Computed values

HSE06 gives LiInTe2 (space group No. 164) (ε_[11-20] = -0.75%, uniaxial) a volume of 26.8 Å³/atom. r²SCAN gives InZn5 (space group P4/mmm) a volume of 16.3 Å³/atom. PBEsol gives PtRuAl2 (space group No. 225) a volume of 13.5 Å³/atom. HSE06 gives HfMnCu3Zn (space group No. 160) (remark: not the ground state) a volume of 14.8 Å³/atom. r2SCAN+D3(BJ) predicts that GaAl2P2As (space group No. 119) (+4.5% (001) biaxial strain) has a volume of 22.0 Å³/atom. PET-OMat-S (machine-learned potential) predicts that Cs4TlI5 (space group I4) has a volume of 57.9 Å³/atom. r²SCAN gives AgInTe2 (space group I-42d) a volume of 34.1 Å³/atom. Experiment gives it a volume of 33.02 Å³/atom (diffraction). r²SCAN gives VNbO4 (space group No. 35) a volume of 11.0 Å³/atom. PBEsol gives Cs2Sr2AsBi (space group No. 99) a volume of 44.0 Å³/atom. PBEsol gives NbW6 (space group No. 166) a volume of 15.9 Å³/atom. PET-MAD-S 1.6 (machine-learned potential) predicts that Rb2ThAu2Se4 (space group No. 12) has a volume of 28.8 Å³/atom. r²SCAN predicts that BiTeF (space group No. 186) has a volume of 27.9 Å³/atom. HSE06 gives LaScGa2 (space group No. 123) (ε_[001] = +1%, uniaxial) a volume of 22.7 Å³/atom. PET-OMat-S (machine-learned potential) predicts that AgNiIn2Bi2 (space group No. 22) has a volume of 23.2 Å³/atom. r²SCAN gives Mn6N (space group No. 162) (-0.8% (0001) biaxial strain) a volume of 9.7 Å³/atom. HSE06 gives Nb3Pt4 (space group No. 139) a volume of 16.4 Å³/atom. PBEsol predicts that InMnO3 (space group No. 194) (P = 3 GPa) has a volume of 11.3 Å³/atom. HSE06 predicts that MgZr3N (space group No. 47) (ε_[100] = -3.6%, uniaxial) has a volume of 18.6 Å³/atom. MACE-MPA-0 (machine-learned potential) gives BaSiP2O8 (space group No. 12) a volume of 13.0 Å³/atom. MACE-MPA-0 (machine-learned potential) predicts that Mg2AlNbO6 (space group No. 225) has a volume of 11.2 Å³/atom. PET-MAD-S 1.6+D3(BJ) (machine-learned potential) gives monoclinic AlNbO4 (+2% (001) biaxial strain) a volume of 12.0 Å³/atom. SCAN predicts that VTa2B2 (space group No. 127) has a volume of 11.5 Å³/atom. r²SCAN predicts that Ag2Au2SnPbO4 (space group C2) (-0.5% biaxial strain in the (001) plane) has a volume of 17.3 Å³/atom. PBEsol predicts that GaAl2P3 (space group No. 44) (ε_[100] = +2%, uniaxial) has a volume of 20.5 Å³/atom.